Computed values

Q: What does LDA give for orthorhombic CoFe in Cmme?
A: The density of states within about 0.2 eV of the Fermi level is 1.190 states/eV per atom, the mean Fermi velocity is 2.614 10⁵ m/s, the spin polarisation near the Fermi level is -59.82 % and the largest spin moment on one atom is 2.415 μB.
In experiments on CoFe (ordered CsCl type, Pm-3m), the ordered moment is 3.05 μB (for Fe, approximate).

Task: estimate the PBEsol result for tetragonal LiMnAu4Zn2 in P4/mmm (remark: not the ground state).
Answer: density of states within about 0.2 eV of the Fermi level 0.342 states/eV per atom, spin polarisation near the Fermi level -16.22 % and largest spin moment on one atom 3.750 μB

Task: estimate the LDA result for Hf4InGa in Cmmm (+2.4% uniaxial strain along [010]).
Answer: density of states within about 0.2 eV of the Fermi level 0.443 states/eV per atom

Q: What does r²SCAN+D3(BJ) give for rhombohedral ordered BiSbSe1.5Te1.5 in R-3m (R-3m atomic arrangement with 20% mixed pairs)?
A: The formation energy is -0.27 eV per atom.

Q: What does LDA give for triclinic C2Cl16Si6 in P-1 (under 3 GPa)?
A: The calculated band gap is 4.21 eV.

Task: estimate the PET-OMAD-S (machine-learned potential) result for orthorhombic Ba2CdAs2 in Ibam.
Answer: volume 31.8 Å³ per atom
Experiment gives Ba2CdAs2 (Cmc21) a volume of 32.18 Å³/atom (150 K, diffraction).

Task: estimate the r²SCAN result for monoclinic Sc4SbTe3 in P2/c.
Answer: density of states within about 0.4 eV of the Fermi level 0.633 states/eV per atom

Task: estimate the r²SCAN result for tetragonal CaIn2Sb in P4/mmm (under 1.5 GPa).
Answer: density of states within about 0.2 eV of the Fermi level 0.396 states/eV per atom and mean Fermi velocity 8.171 10⁵ m/s

Q: What does r²SCAN give for trigonal ordered Ga2.5Al0.5N2Sb in P3m1?
A: The formation energy is -0.39 eV per atom.

Q: What does HSE06 give for tetragonal CrCu2ZnN in P4/mmm?
A: The calculated band gap is 0.00 eV.

Q: What does MACE-MPA-0 (machine-learned potential) give for tetragonal PtNi2Si6 in I4/mmm?
A: The elastic constant C44 is 27.64 GPa, the Poisson's ratio (Hill average) is 0.401, the longitudinal speed of sound in a polycrystal is 5.576 km/s, the transverse speed of sound in a polycrystal is 2.270 km/s and the elastic Debye temperature is 314.1 K.

Q: What does r²SCAN+D4 give for rhombohedral Li6UO6 in R-3m (biaxially strained by +2% in the (0001) plane) (remark: doubtful)?
A: The hole mass (harmonic mean over directions) is 2.503 m_e.